Calculated properties

hexagonal-diamond germanium (P63/mmc), +3% shear strain between [0001] and [1-100] | AM05 | strain energy per atom: 2.483 meV/atom | shearing stress (τ): 1.121 GPa
cubic SnIrMnTi (F-43m) | r2SCAN meta-GGA | electron band mass: 0.70 mₑ
Ca6AlGaO2 (Fm-3m) | DFT (PBEsol) | volume per atom: 21.6 Å^3/atom
hexagonal dilithium peroxide (P63/mmc) | DFT (PBEsol) | calculated minimum vertical band gap: 2.124 eV [measured: optical gap 3.0 eV (powder, 295 K, UV/Vis diffuse reflectance)]
orthorhombic FeK2Se2 (Ibam) | HSE06 hybrid DFT | magnetic moment per atom: 0.80 μB per atom
alpha-elemental nitrogen (Pa-3), at 4 GPa | TM | calculated minimum vertical band gap: 6.895 eV [measured: N2 (Pa-3): optical gap 8.5 eV (film, 6 K, VUV absorption)]
BaYAlO4 (I4mm) | DFT (PBEsol) | C33: 146.3 GPa | C44: 81.26 GPa | ν (Hill average): 0.248 | longitudinal wave velocity of the polycrystalline aggregate: 6.203 km s⁻¹ | transverse sound velocity vt of the polycrystalline aggregate: 3.589 km s⁻¹ | Debye temperature from elastic wave velocities: 504.4 K
monoclinic InZr2Se4 (P2/m) | MGGAC | calculated VBM–CBM gap: 0.00 eV
tetragonal Y2S2Te (I4/mmm) | DFT (PBEsol) | Im(ñ) at 193 nm: 1.647
HP1-silicon(IV) sulfide | TASK | directional harmonic mean hole mass ⟨1/mh*⟩⁻¹: 1.959 mₑ
trigonal TiHf4Se5Te5 (P3m1), +1.5% uniaxial strain along [1-100], other dimensions held | HSE06 hybrid DFT | calculated VBM–CBM gap: 0.00 eV
monoclinic Ti2FeTe4 (C2/m) | PET-OMat-S (machine-learned potential) | formation enthalpy: -0.51 eV per atom
Ge7Si (P-4m2) | GFN1-xTB (tight binding) | volume per atom: 24.0 Å^3/atom
monoclinic SnV2HfS8 (P2/m), spins ferromagnetic | r2SCAN meta-GGA | magnetic moment per atom: 0.17 μB per atom
ZrGeO4 (I-4m2) | GW (G0W0@PBE) | calculated VBM–CBM gap: 5.02 eV
monoclinic Sn3Zn4SiP8 (C2), +2.4% biaxial strain in the (001) plane | HSE12s | calculated VBM–CBM gap: 1.71 eV
orthorhombic AuCdTi4 (Pmmn) | r2SCAN meta-GGA (remark: doubtful: it relaxed to a cell whose proportions differ from the given one's by over 8%) | formation enthalpy: -0.21 eV per atom
monoclinic Sn2TiTaSe8 (C2/m) | PET-OMat-S (machine-learned potential) | incompressibility: 30 GPa
orthorhombic NiIrFeV (Pmmm), +1% biaxial strain in the (001) plane, other dimensions held | MACE-MPA-0 (machine-learned potential) | strain energy per atom: 3.880 meV/atom | ⟨σ∥⟩ (tension positive): 4.872 GPa
monoclinic TiSi2O6 (C2) | DFT-LDA (remark: doubtful) | electron band mass: 5.77 mₑ
tetragonal ZnMnMg (P4/nmm) | PET-OMat-S (machine-learned potential) (remark: doubtful: it relaxed to a cell whose proportions differ from the given one's by over 8%) | formation enthalpy: 0.02 eV per atom
rhombohedral RuSr3S6 (R-3c) | MS-PBEl (remark: doubtful: the average over energy may be far from the value at the Fermi level itself, and can even change the other way) | electronic density of states near the Fermi level (within about 0.4 eV): 0.654 states/eV per atom
orthorhombic SnHf2O (Fdd2), at 6 GPa | DFT (PBEsol) | electronic density of states near the Fermi level (within about 0.2 eV): 0.271 states/eV per atom
tetragonal Zn3CdO4 (P-4m2), -2.25% biaxial strain in the (001) plane | PBE0 | calculated minimum vertical band gap: 2.455 eV | median of the optical transition energies: 9.572 eV [measured: Zn3CdO4 (alloy, P63mc): band gap 2.46 eV (film, near-band-edge luminescence)]
orthorhombic PbNa2I4 (Cmmm) | HSE06 hybrid DFT | calculated VBM–CBM gap: 3.61 eV
tetragonal cuprous telluride (P4/nmm) | HSE06+D3(BJ) | formation enthalpy: -0.11 eV per atom [measured: Cu2Te (phase not stated): formation enthalpy -10 kcal/mol (298 K)]
In4GaAs3Sb2 (Imm2), +2.25% biaxial strain in the (010) plane | BLYP | electronic density of states near the Fermi level (within about 0.2 eV): 0.570 states/eV per atom
tetragonal Co2CaGe2 (I4/mmm) | r2SCAN meta-GGA | volume per atom: 15.9 Å^3/atom
orthorhombic ZnAgCaSi2 (F222), I-4m2 order | HSE06 hybrid DFT | electronic density of states near the Fermi level (within about 0.4 eV): 0.167 states/eV per atom
hexagonal BiPd2Te (P-6m2), -1.2% uniaxial strain along [1-100] | DFT-LDA | calculated VBM–CBM gap: 0.00 eV
Ir3Ni2Cu (P3m1) | TM (remark: doubtful: it includes the strain energy of another functional's geometry) | formation enthalpy: 0.11 eV per atom
AgSn2Sb (R-3m), P2/m order with 50% unlike pairs | DFT (PBEsol) | volume per atom: 25.3 Å^3/atom